Computed values

TaWCo6 (space group P-6m2), +2.4% uniaxial strain along [11-20], other dimensions held; PBEsol; DOS within ~0.2 eV of E_F 0.982 states/eV per atom; strain energy per atom 9.296 meV/atom; uniaxial tensile stress (negative in compression) 10.82 GPa
Zr₂NbCN₂ (space group Immm); PET-MAD-S 1.6 (machine-learned potential); bulk elastic modulus 221 GPa
mercury zinc telluride (HgZnTe₂) (space group R3m); PET-OMat-S (machine-learned potential) (remark: without LO-TO splitting); highest-frequency Γ mode without LO–TO splitting 161 cm⁻¹
sodium lithium telluride (NaLiTe) (space group P4/nmm); PBE+SOC; calculated energy band gap 1.99 eV
calcium titanium cadmium antimonide (CaTiCd₄Sb₄) (space group P2/m), [010] axis strained uniaxially by +2.4%; PBEsol; DOS within ~0.2 eV of E_F 0.460 states/eV per atom; spin polarization P close to the Fermi level 66.45 %; maximum spin magnetic moment on a single atom 1.229 μ_B; strain energy per atom 1.997 meV/atom; uniaxial tensile stress (negative in compression) 1.079 GPa
Cs2CdPbBr6 (space group P4/mmm), +3% biaxial strain in the (100) plane; PET-MAD-S 1.6 (machine-learned potential); strain energy per atom 10.30 meV/atom; mean in-plane stress (negative in compression) 1.350 GPa
cesium lithium cobalt fluoride (Cs₂LiCoF₆) (space group R3̄m); PBE; net magnetization 0.40 Bohr magnetons per atom
magnesium zinc telluride (MgZnTe₂) (space group R3m), at a pressure of 0.5 GPa; PBE0@PBE; calculated energy band gap 2.95 eV
zinc-blende AlN; PBEsol; static relative permittivity 8.5; vs measured: AlN (F-43m): static permittivity 8.07 (film, from the ellipsometric dielectric function)
Au3Li (space group Pm-3m); PBEsol; volume 15.8 Å3/atom; vs measured: volume 15.68 Å³/atom (diffraction)
lautite (CuAsS) (space group Pnma), (010) in-plane biaxial strain of +1%; revTPSS; DOS within ~0.4 eV of E_F 0.083 states/eV per atom
Cu (space group Fm3̄m); MACE-MPA-0 (machine-learned potential); volume 12.1 Å3/atom; vs measured: volume 11.81 Å³/atom (diffraction)